First-principles data

trigonal HKPbSn (P3m1, no. 156) by HSE06 => computed band gap Eg 0.5 eV
CsCl-type BiTh by LDA => computed band gap Eg 0.0 eV
rhombohedral F₂O₃Rb₆Te₂ (R3m, no. 160) by an optimally tuned hybrid with spin-orbit coupling => computed band gap Eg 4.2 eV
α-GeSe (Pnma, no. 62) by HSE06 => computed band gap Eg 0.3 eV [experimental value: band gap 1.0 eV (single crystal, optical absorption)]
cubic C₃Lu₄ (I4̄3d, no. 220) by r²SCAN => computed band gap Eg 0.8 eV
orthorhombic AcGeSn (Cmcm, no. 63) by r²SCAN => computed band gap Eg 0.0 eV
orthorhombic RhSiV (Pnma, no. 62) by r²SCAN => computed band gap Eg 0.0 eV
trigonal AsITe (P3m1, no. 156) by HSE06 => computed band gap Eg 1.4 eV
tetragonal Ca₃GeHg (P4/nmm, no. 129) by r²SCAN => computed band gap Eg 0.0 eV
rhombohedral AsBa₂CuF₂ (R3m, no. 160) by r²SCAN => computed band gap Eg 0.6 eV
orthorhombic AgCsO (Cmcm, no. 63) by HSE06 => computed band gap Eg 2.4 eV
orthorhombic K₂O₃Zr (Cmcm, no. 63) by r²SCAN => computed band gap Eg 4.2 eV
hexagonal TeW (P6₃/m, no. 176) by r2SCAN+rVV10 => computed band gap Eg 0.0 eV
orthorhombic Ac₂CuRbSe₃Te (Cmcm, no. 63) by HSE06 => computed band gap Eg 2.2 eV
ScAgZnAsP (P3m1) by PBE => computed band gap Eg 0.4 eV
tetragonal Cu₂ZnZr₂ (P4/mbm, no. 127) by r²SCAN => computed band gap Eg 0.0 eV